DFT results

Compound  Symmetry  Case  Functional  Remark  Result  expt.
ZnSnTeO6  P312  on the lattice of CdSnTeO6  PBEsol+D3(BJ)+U  -  calculated smallest direct gap 1.358 eV  -
CdAuAgGeTe4  I-4  -  HSE06  -  calculated band gap 0.41 eV  -
CaCu2SiS3Se  Cm  -  PET-MAD-S 1.6+D3(BJ) (machine-learned potential)  -  bulk modulus 65 GPa  -
V2TaTiGe2  P4mm  -  WC  doubtful: it includes the strain energy of another functional's geometry  formation energy -0.53 eV/atom  -
Al2SiS  I-42d  +2% uniaxial deformation along [100]  r2SCAN  -  volume 21.7 Å³/atom  -
AuRuLa4  Cmmm  -  r2SCAN  -  density 6.686 g/cm³; mean distance to the nearest neighbour 2.846 Å; lattice constant a 9.862 Å; lattice constant b 9.981 Å; lattice constant c 4.308 Å; mean distance from the Au site to its 6 nearest neighbours 3.071 Å  -
gallium orthotantalate  F-43m  -  r2SCAN  -  electron effective mass 0.74 m_e  -
Ca2ZnO3  P-3m1  -  MACE-MPA-0 (machine-learned potential)  -  shear modulus (Hill average) 39.81 GPa; Young's modulus (Hill average) 107.8 GPa; elastic constant C11 190.2 GPa; elastic constant C12 102.9 GPa; elastic constant C13 71.06 GPa; elastic constant C33 242.2 GPa  -
Ga2In2AsP2Sb  P2  (100) plane strained biaxially by -1%  MACE-MPA-0 (machine-learned potential)  -  volume 26.4 Å³/atom  -
In3PAsSb  P3m1  -  PET-MAD-S 1.6 (machine-learned potential)  -  lowest optical phonon at the zone centre (negative if imaginary) 26.29 cm⁻¹  -
FeCsF6  R-3m  -  r2SCAN  without LO-TO splitting  highest zone-center phonon 682 cm-1  -
aluminium tetraoxycarbide  Cmc2_1  -1% uniaxial deformation along [010]  r2SCAN  without LO-TO splitting  highest zone-center phonon 923 cm-1  -
PtIrW2  P4/mmm  -  PBEsol  -  bulk modulus 343 GPa  -
Ti2RuCu  Fm-3m  -  LDA  without LO-TO splitting  highest zone-center phonon 259 cm-1  -
Ru5W  P-62m  -  optB88-vdW  -  volume 14.3 Å³/atom  -
zinc-blende InP  F-43m  -2.25% biaxial strain in the (110) plane  PBEsol  without LO-TO splitting  highest zone-center phonon 309 cm-1  unstrained InP (zincblende, F-43m): highest zone-centre phonon 308.2 cm⁻¹ (4.2 K, quoted from earlier work)
Sn2Cu  Fm-3m  -  rSCAN  doubtful  density of states within about 0.2 eV of the Fermi level 0.449 states/eV per atom; mean Fermi velocity 11.50 10⁵ m/s  -
CsRbAs2F8  C2  -  SevenNet-l3i5+D3(BJ) (machine-learned potential)  -  volume 20.2 Å³/atom  -
CuLuGe  P6_3mc  -  MS0  -  calculated band gap 0.00 eV  -
Ba4PtPd  C2/m  -  HSE06  -  formation energy -0.62 eV/atom  -
InHf4LiC2  P-6m2  -  SevenNet-0 (machine-learned potential)  -  volume 18.3 Å³/atom  -
wurtzite-derived zinc silicon nitride  -  (001) in-plane biaxial strain of +1%, no out-of-plane cell relaxation  r2SCAN  -  energy relative to the unstrained cell 3.320 meV/atom; mean in-plane stress, positive in tension 5.061 GPa  -
PbSn3Se2S2  Cmmm  -  WC  doubtful: the cell and its end members may not have kept one structure  energy of mixing from PbSn3Se4 and PbSn3S4 in the Cmmm structure 18.27 meV/atom  -
CrTiSi3C5  P3m1  +0.5% biaxial strain in the (0001) plane  r2SCAN  -  largest spin moment on one atom 1.944 μB; energy relative to the unstrained cell 0.786 meV/atom; mean in-plane stress, positive in tension 2.262 GPa  -